PBE run on AgMo3 (space group Pm-3m) finished: formation energy per atom = 0.41 eV/atom
PBE run on Pd (space group Fm-3m) finished: bulk modulus B = 168 GPa; vs expt.: bulk modulus 193 GPa (fcc, 298 K, from elastic constants)
PBE run on NaCl-type CaSe, [001] axis strained uniaxially by +2% finished: strain energy = 3.013 meV/atom, σ (uniaxial, tension positive) = 1.770 GPa
CHGNet 0.3.0 (machine-learned potential) run on rock-salt SrS (space group Fm-3m), at 4 GPa finished: volume per atom = 25.8 Å3/atom; vs expt.: SrS (Fm-3m) at ambient pressure: volume 27.27 Å³/atom (diffraction)
HSE06@PBE run on NaCl-type SrTe finished: computed minimum direct band gap = 3.228 eV; vs expt.: smallest direct gap 3.6 eV (optical spectroscopy)
PET-OMAD-S (machine-learned potential) run on rock-salt ScP (space group Fm-3m) finished: polycrystalline shear modulus in the Voigt-Reuss-Hill approximation = 58.77 GPa, E_VRH = 147.6 GPa, second-order elastic constant C11 = 240.7 GPa, second-order elastic constant C12 = 30.81 GPa, second-order elastic constant C44 = 39.03 GPa, highest zone-center phonon frequency of the computed cell = 330.4 1/cm
PBEsol run on ordered K0.75Li0.25F (space group Pm-3m) finished: polycrystalline shear modulus in the Voigt-Reuss-Hill approximation = 20.43 GPa, E_VRH = 51.90 GPa, highest zone-center phonon frequency of the computed cell = 268.7 1/cm, ν (Hill average) = 0.270, polycrystalline P-wave velocity = 5.130 km s⁻¹, aggregate shear-wave velocity V_S = 2.878 km s⁻¹
PET-OMAD-S (machine-learned potential) run on AlCu2Ru (space group Fm-3m) (remark: without LO-TO splitting) finished: highest-frequency Γ mode without LO–TO splitting = 275 1/cm